DFT results

GGA-PBE run on SnS2 [Fd-3m] (remark: without LO-TO splitting) finished: highest optical phonon frequency at Γ = 304 cm^-1; vs experimental value: SnS2 (P-3m1): highest zone-centre phonon 339 cm⁻¹ (single crystal, room-temperature far-infrared reflectivity)
r²SCAN run on vacancy-ordered double perovskite Cs2SnI6 (remark: without LO-TO splitting) finished: highest optical phonon frequency at Γ = 159 cm^-1
PET-OMat-S (machine-learned potential) run on CrTiVN3 [P-3m1] (remark: without LO-TO splitting) finished: highest optical phonon frequency at Γ = 581 cm^-1
LDA run on CdO [F-43m] (remark: without LO-TO splitting) finished: highest optical phonon frequency at Γ = 354 cm^-1; vs experimental value: CdO (rocksalt, Fm-3m): highest zone-centre phonon 262 cm⁻¹ (infrared measurements)
GGA-PBEsol run on W2MoN3 [P-6m2], +1% biaxial strain in the (0001) plane (remark: without LO-TO splitting) finished: highest optical phonon frequency at Γ = 490 cm^-1
PBE+D3(BJ) run on In3GaSe2S2 [P3m1], at 3 GPa (remark: without LO-TO splitting) finished: highest optical phonon frequency at Γ = 298 cm^-1
PET-OMat-S (machine-learned potential) run on TaMo3N2 [C2/m, No. 12] (remark: without LO-TO splitting) finished: highest optical phonon frequency at Γ = 639 cm^-1
MACE-MPA-0 (machine-learned potential) run on Hf3VN4 [Pm-3m, No. 221] (remark: without LO-TO splitting) finished: highest optical phonon frequency at Γ = 456 cm^-1
r²SCAN run on ordered ZnS0.5Se0.5 [P3m1, No. 156], +1% biaxial (0001) strain at constant perpendicular cell length (remark: without LO-TO splitting) finished: highest optical phonon frequency at Γ = 295 cm^-1
PET-OMAD-S (machine-learned potential) run on w-BN, +1.5% (0001) biaxial strain (remark: without LO-TO splitting) finished: highest optical phonon frequency at Γ = 1099 cm^-1; vs experimental value: unstrained BN (hexagonal, P63/mmc): highest zone-centre phonon 1370 cm⁻¹ (Lorentz oscillator parameters from literature infrared data)
PET-OMat-S (machine-learned potential) run on HfZr2In [Fm-3m, No. 225] (remark: without LO-TO splitting) finished: highest optical phonon frequency at Γ = 166 cm^-1
MACE-MPA-0+D3(BJ) (machine-learned potential) run on K3Cl2I [P-6m2, No. 187] (remark: without LO-TO splitting) finished: highest optical phonon frequency at Γ = 199 cm^-1
r²SCAN+D3(BJ) run on P2O3 [Fd-3m, No. 227] (remark: without LO-TO splitting) finished: highest optical phonon frequency at Γ = 903 cm^-1
PET-MAD-S 1.6 (machine-learned potential) run on Na5AgF6 [P2/m, No. 10] (remark: without LO-TO splitting) finished: highest optical phonon frequency at Γ = 367 cm^-1
MACE-MPA-0 (machine-learned potential) run on Ti3Sn [Pm-3m] (remark: without LO-TO splitting) finished: highest optical phonon frequency at Γ = 187 cm^-1
GGA-PBEsol run on ordered W0.5Mo0.5Se3 [P4mm, No. 99] (remark: without LO-TO splitting) finished: highest optical phonon frequency at Γ = 355 cm^-1